DFT results

Y2ScInN4 (R3m, No. 160), -4.5% biaxial strain in the (0001) plane, other dimensions held / DFT (PBEsol) (remark: doubtful) / static k value 45.6
hafnium orthosilicate (HfSiO4) (Cmmm, No. 65) / DFT (PBEsol) / static k value 21.8; vs experiment: HfSiO4 (amorphous): static permittivity 15
Sn2CGe (P3m1, No. 156) / DFT (PBEsol) / enthalpy of formation 0.65 eV per atom
SnPbSi6 (R3m, No. 160) / GFN1-xTB (tight binding) / volume 24.6 Å^3/atom
SiGe (R-3m), +2% uniaxial strain along [11-20], other dimensions held / Tersoff (force field) (remark: without LO-TO splitting) / ω_max(Γ) 494 cm^-1; vs experiment: Si0.5Ge0.5 (diamond-type random alloy, Fd-3m): highest zone-centre phonon 490 cm⁻¹ (film, 300 K, Raman scattering)
FeZn2V2O8 (Cmce) / PBE+U / magnetic moment 0.31 μB per atom
BiSbTe3 (Cm, No. 8) / hybrid DFT (HSE06) / theoretical energy gap 0.40 eV
In4Al3P3As4 (R3m, No. 160), +0.5% biaxial strain in the (0001) plane / GFN1-xTB (tight binding) / E_strained − E_unstrained 0.410 meV/atom / mean in-plane stress σ∥ (positive = tensile) 0.526 GPa
Fe2RhNi (P4/mmm, No. 123) / DFT (PBE) / cell length a 3.020 Å / c-axis length 11.01 Å / mass density 9.040 g/cm3 / mean distance to the closest neighbouring atom 2.523 Å / minimum distance from Fe to its nearest neighbors 2.470 Å / longest Fe bond length in the first coordination shell 2.609 Å
PdTiSi2 (Pmn21, No. 31) / MACE-MPA-0 (machine-learned potential) / enthalpy of formation -0.47 eV per atom
SrCd2As2 (P-3m1, No. 164) / hybrid DFT (HSE06) / theoretical direct band gap 1.006 eV
defect chalcopyrite cadmium gallium telluride / HSE06@PBE / theoretical direct band gap 1.855 eV
zinc sulphide (ZnS) (P63mc, No. 186), started as P63mc (form 1) / HSE06@PBE / theoretical energy gap 3.16 eV; vs experiment: ZnS (β, zincblende, F-43m): band gap 3.84 eV
Nb2TiVO8 (Cm, No. 8), -1.5% uniaxial strain along [010] / DFT (PBEsol) / cell length a 12.35 Å / cell length b 3.841 Å / c-axis length 6.605 Å / mass density 4.574 g/cm3 / mean distance to the closest neighbouring atom 1.886 Å / minimum distance from V to its nearest neighbors 1.852 Å
InGaSSe, two-dimensional (2D) nanosheet, -0.5% biaxial strain in its plane / DFT (r2SCAN) / electron affinity 4.05 eV
Re2AgGa (P4/mmm, No. 123), at 4 GPa / DFT (PBEsol) / volume 14.5 Å^3/atom
ZnO (P63/mmc) / DFT (LDA) / enthalpy of formation -1.41 eV per atom; vs experiment: ZnO (wurtzite, P63mc): formation enthalpy -83.2 kcal/mol
B2NP (P-6m2, No. 187) / PBE+D3(BJ) / enthalpy of formation 0.16 eV per atom
κ-Fe3AlC / MACE-MPA-0 (machine-learned potential) / enthalpy of formation -0.16 eV per atom
titania (TiO2) (P3121, No. 152), +1% uniaxial strain along [0001] / DFT (PBE) / mean transverse strain ε_trans -0.428 %
dyscrasite (Ag3Sb) (Pmm2, No. 25), +1% biaxial strain in the (100) plane / DFT (r2SCAN) / volume 19.8 Å^3/atom; vs experiment: unstrained Ag3Sb (Pmm2): volume 18.69 Å³/atom (diffraction)
WTiSi2 (Pmc21, No. 26), +1.5% uniaxial strain along [010] / DFT (r2SCAN) / volume 14.4 Å^3/atom
ordered In2S1.5Te1.5 (Cm, No. 8), -2% biaxial strain in the (100) plane / PBE+D3(BJ) / volume 26.3 Å^3/atom
rutile stannic oxide, +1.6% uniaxial strain along [001] / DFT (PBEsol) (remark: without LO-TO splitting) / ω_max(Γ) 734 cm^-1; vs experiment: unstrained SnO2 (rutile, P42/mnm): highest zone-centre phonon 782 cm⁻¹ (single crystal, B2g)